First-principles data

Hg7InS6Cl5 (space group P-1), on the r2SCAN+rVV10 structure by PBEsol-1/2 -> theoretical band-gap energy 2.43 eV [experimental value: Hg7InS6Cl5 (triclinic): band gap 2.54 eV]
calcite-type ferric borate (space group R-3c) by revPBE (remark: in its own antiferromagnetic order) -> net magnetic moment μ 0.00 μB per atom
spinel cadmium chromium sulfide (space group Fd-3m) by RPBE -> length of lattice vector a 10.430 Å [experimental value: a = 10.21 Å (spinel)]
LuNi2B2C (lutetium nickel borocarbide) (space group I4/mmm) by r2SCAN+rVV10 -> net magnetic moment μ 0.00 μB per atom
rocksalt potassium chloride (space group Fm-3m) by AM05 -> νTO(Γ) 123 cm⁻¹ [experimental value: zone-centre TO phonon 142 cm⁻¹ (infrared reflectivity oscillator fit)]
bixbyite-type thulium sesquisulfide, at the r²SCAN equilibrium geometry by G₀W₀@r2SCAN (remark: 4f levels left out) -> theoretical smallest valence-to-conduction band separation at the same k-point 3.87 eV
Al2W3O12 (aluminum tungstate) (space group Pbcn) by HSE06+D3 (remark: D3 may have made this false) -> formation enthalpy -2.37 eV/atom
chalcopyrite ZnSnAs2 (space group I-42d) by HSEsol -> characteristic Debye temperature Θ 292 K [experimental value: Debye temperature 271 K (chalcopyrite, calorimetric, 0 K value, low-temperature specific heat)]
KAl3(SO4)2(OH)6 (space group R-3m) by LDA -> formation enthalpy -2.19 eV/atom [experimental value: formation enthalpy -5170 kJ/mol, or -2.0608 eV/atom (alunite, 298 K)]
α-phosphorus sesquisulfide by MACE-MPA-0 (a learned potential that was trained on PBE), at its own relaxed structure and not DFT's -> formation enthalpy -0.16 eV/atom [experimental value: formation enthalpy -224.2 kJ/mol (298 K)]
pyrite-type platinum diantimonide (space group Pa-3) by r2SCAN+D4 -> longitudinal wave velocity vl 4.52 km s⁻¹, transverse sound velocity vt 2.60 km s⁻¹, characteristic Debye temperature Θ 302 K [experimental value: Debye temperature 330 K (pyrite, single crystal, 0 K, calorimetric, approximate)]
hexagonal Mn5Si3 (space group P63/mcm) by PBE+D3 (remark: in its own antiferromagnetic order) -> net magnetic moment μ 0.00 μB per atom
NZP-type RbTi2(PO4)3 by LDA -> orientation-averaged shear modulus G 59.5 GPa, E_iso 155 GPa, polycrystalline Poisson's ratio ν 0.300, second-order elastic constant C11 176 GPa, second-order elastic constant C12 75.9 GPa, second-order elastic constant C13 114 GPa
pyrite-type manganese disulfide by HSEsol (remark: in its own antiferromagnetic order) -> net magnetic moment μ 0.00 μB per atom
Ti4Ni2O (space group Fd-3m) by BLYP -> formation enthalpy -1.09 eV/atom
ilmenite nickel(II) titanate by r2SCAN+D4 -> m_spin(Ni) 1.62 Bohr magnetons [experimental value: ordered moment 2.3 μB (for Ni, neutron diffraction)]
spinel manganese thiochromite by AM05 -> m_spin(Mn) 3.70 Bohr magnetons, m_spin(Cr) 2.45 Bohr magnetons [experimental value: ordered moment 4.7 μB (powder, for Mn, 4.2 K, neutron diffraction), ordered moment 3 μB (powder, for Cr, 4.2 K, neutron diffraction)]
tetragonal potassium azide by HSE06+D3 -> average volume per atom 15.9 Å3/atom [experimental value: volume 16.62 Å³/atom (diffraction)]
β-pyrochlore KOs2O6 by r2SCAN+D4 -> average volume per atom 14.2 Å3/atom [experimental value: volume 14.25 Å³/atom (diffraction)]
hexagonal YAlO3 (space group P63/mmc) by PBEsol -> formation enthalpy -3.32 eV/atom [experimental value: YAlO3 (perovskite, Pnma): formation enthalpy -1813.4 kJ/mol (298 K)]
CaZn2 (space group Imma) by vdW-DF2, Reuss's bound, as under hydrostatic pressure -> bulk elastic modulus 33 GPa
Cs2ZnSn3Se8 (space group P2_12_12_1) by HSE06+D3 -> formation enthalpy -0.79 eV/atom
rutile stannic oxide (space group P4_2/mnm) by revPBE -> formation enthalpy -1.45 eV/atom [experimental value: formation enthalpy -577.6 kJ/mol (tetragonal, 298.15 K)]
filled skutterudite CeOs4P12 by HSEsol -> formation enthalpy -0.80 eV/atom